Calculated properties

With LDA (VWN), we obtain for In2Al4AsSb5 (P3m1) a calculated energy band gap of 0.00 eV.
Calculations on TlRb2NaBr6 (R-3, #148) (cell parameters taken from NaRb2TlCl6) with vdW-DF3-opt1 yield a calculated energy band gap of 1.50 eV.
With DD-RSH-CAM, we obtain for GaInCdSiO6 (R3, #146) a calculated energy band gap of 5.08 eV.
Calculations on Y2HfIn2 (Immm) with AM05 yield a calculated energy band gap of 0.00 eV.
With hybrid DFT (HSE06), we obtain for La3AuGa2 (P4/mmm) (-1.5% biaxial strain in the (001) plane) a calculated energy band gap of 0.00 eV.
With r2SCAN+D3(BJ), we obtain for antifluorite Mg2Ge a calculated energy band gap of 0.41 eV. When Mg2Ge (Fm-3m) is measured, the band gap is 0.57 eV (optical indirect gap).
With hybrid DFT (HSE06), we obtain for ordered Ga0.5In0.5S (R3m, #160) (cell parameters taken from ScInS2) (remark: doubtful: a control may not isolate what it is meant to, or may not be quite as described) a calculated energy band gap of 0.86 eV.
With r2SCAN+D3(BJ), we obtain for Hf3S3Se2Te (P3m1, #156) a calculated energy band gap of 0.00 eV.